Computed values

Calculations on Hf3InO [Cmcm] (on the lattice of Ti3InO) with DFT (r2SCAN) yield an average nearest-neighbor distance of 2.276 Å and a mean bond length between the Hf site and its 2 nearest neighbours of 2.159 Å.
Calculations on In<sub>2</sub>Sc<sub>3</sub>GaN<sub>6</sub> [Pm] with DFT (r2SCAN) yield a CBM effective mass of 0.28 m0.
With hybrid DFT (HSE06), we obtain for Co<sub>2</sub>Ag<sub>3</sub>Cu<sub>3</sub> [Amm2] (remark: doubtful: it includes the strain energy of another functional's geometry) a formation energy of 0.16 eV per atom.
With DFT-PBEsol, we obtain for RuCoNi2Si8 [R-3m] (-2% uniaxial strain along [1-100]) a mean density of states in a window of roughly ±0.4 eV centred on E<sub>F</sub> of 0.269 states/eV per atom, a strain energy E<sub>s</sub> of 2.912 meV/atom and a σ<sub>uniaxial</sub> (tensile > 0) of -3.471 GPa.
With PET-MAD-S 1.6 (machine-learned potential), we obtain for Cu3Au-type PdCu<sub>3</sub> a VRH shear modulus G of 54.51 GPa, a Young's modulus E in the Hill approximation of 144.4 GPa, a C<sub>11</sub> of 177.2 GPa, a C<sub>12</sub> of 117.1 GPa, a C<sub>44</sub> of 81.11 GPa and a Hill-averaged Poisson ratio of 0.325.
Calculations on AlBiS [Cmc2<sub>1</sub>] (-3% (001) biaxial strain) with DFT (r2SCAN) yield a lattice parameter a of 3.348 Å, a lattice parameter b of 14.96 Å, a lattice parameter c of 6.309 Å, a calculated density of 5.634 g/cm^3, an average nearest-neighbor distance of 2.410 Å and a distance from aluminum to the closest atom in its first coordination shell of 2.253 Å.
With DFT-PBEsol, we obtain for B20 cobalt monosilicide [P2<sub>1</sub>3] (-1.5% (110) biaxial strain) a cell volume per atom of 10.4 Å^3/atom.
When SiBr4 (phase not stated) is measured, the density is 3.292 g/cm³ (194 K, solid). Calculations on SiBr<sub>4</sub> (silicon(IV) bromide) [C2/c] with HSE06+D3 yield a calculated density of 3.053 g/cm^3, an average nearest-neighbor distance of 2.190 Å, a lattice parameter a of 12.39 Å, a lattice parameter b of 5.951 Å, a lattice parameter c of 11.61 Å and a β (conventional cell) of 117.9 deg.
With r2SCAN+D3(BJ)-ATM, we obtain for C2H6Hg [P21/c] (+1.12% shear strain between [001] and [010]) (remark: doubtful) an orientationally averaged effective hole mass (harmonic average) of 1.700 m0.
With SevenNet-0 (machine-learned potential), we obtain for Cu<sub>4</sub>MnTe<sub>4</sub> [I-42m] a softest optical mode frequency at q = 0 (negative if unstable) of 41.44 cm-1.
Experiment gives C14H6Mn2O6 (P-1) at ambient pressure a volume of 12.14 Å³/atom (150 K, diffraction). Calculations on C14H6Mn2O6 [P-1] (at 1.5 GPa) with HSE06+D3 yield a cell volume per atom of 11.0 Å^3/atom.
With DFT (r2SCAN), we obtain for V<sub>2</sub>MnPd<sub>9</sub> [P4/mmm] (with the lattice vectors of Nb<sub>2</sub>MnPd<sub>9</sub>) a C<sub>13</sub> of 114.2 GPa, a C<sub>33</sub> of 191.0 GPa, a C<sub>44</sub> of 87.90 GPa, a max. atomic spin moment m<sub>s</sub> of 4.377 Bohr magnetons, a Hill-averaged Poisson ratio of 0.304 and a polycrystalline P-wave velocity of 4.694 km/s.
With MACE-MPA-0 (machine-learned potential), we obtain for YTi<sub>2</sub>Co<sub>3</sub> [P4/mmm] a formation energy of -0.30 eV per atom.
With revTPSS, we obtain for CsIn<sub>3</sub> [I-4m2] (-0.5% uniaxial strain parallel to [001]) (remark: doubtful: the gap is so narrow that the bands may be crossed or inverted) a theoretical E<sub>g</sub> of 0.02 eV.
Measurements on C12H14N4O6Zn (P-1) at ambient pressure find a volume of 10.34 Å³/atom (273 K, diffraction). Calculations on C<sub>12</sub>H<sub>14</sub>N<sub>4</sub>O<sub>6</sub>Zn [P-1] (pressure: 2 GPa) with HSE06+D3(BJ) yield a cell volume per atom of 8.6 Å^3/atom.
Calculations on Ta<sub>2</sub>Co [I4/mcm] (+1.6% uniaxial deformation along [001], cell otherwise fixed) with DFT (r2SCAN) (remark: doubtful: the average over energy may be far from the value at the Fermi level itself, and can even change the other way) yield a mean density of states in a window of roughly ±0.2 eV centred on E<sub>F</sub> of 0.873 states/eV per atom.